[DFT (r2SCAN)] GdS₆ScY₂ (space group C2/m, No. 12): net magnetization = 0.70 μB/atom
[DFT (PBEsol)] NiPt (space group Amm2, No. 38), +1% uniaxial strain along [001]: net magnetization = 0.55 μB/atom; vs experiment: unstrained Ni0.5Pt0.5 (alloy, Fm-3m): saturation moment per atom 0.22 μB (average moment per atom)
[DFT (PBEsol)] CoGdPbSi₂ (space group Aem2, No. 39), at 7.5 GPa: net magnetization = 1.37 μB/atom
[hybrid DFT (HSE06)] Zn7CuO8 (space group P4/mmm), -2% biaxial strain in the (110) plane: net magnetization = 0.06 μB/atom
[MS2] MnPt₂Ti (space group P4/mmm, No. 123) (remark: doubtful): net magnetization = 0.71 μB/atom
[DFT (r2SCAN)] MnCoPd2Ni8 (space group P-1), +0.8% biaxial strain in the (001) plane: net magnetization = 1.02 μB/atom
[optB88-vdW] CoSe₅Ta (space group Cmcm, No. 63), on the lattice of TaCoTe5: net magnetization = 0.20 μB/atom
[DFT (r2SCAN)] Fe3Ga (space group Immm): net magnetization = 1.91 μB/atom
[LAK] ClF₃V (space group Pm3̄m, No. 221) (remark: doubtful: the run may have ended in a false, metastable or unconverged electronic or spin state): net magnetization = 0.37 μB/atom
[MVS] CoNi₇ (space group Fm3̄m, No. 225), -1.5% biaxial strain in the (001) plane: net magnetization = 0.90 μB/atom
[DFT (PBEsol)] Fe3MnNi12 (space group P4/mmm): net magnetization = 1.20 μB/atom
[DFT (PBEsol)] B₂Mn₄TaTi (space group Amm2, No. 38), +2.4% uniaxial strain along [100]: net magnetization = 0.15 μB/atom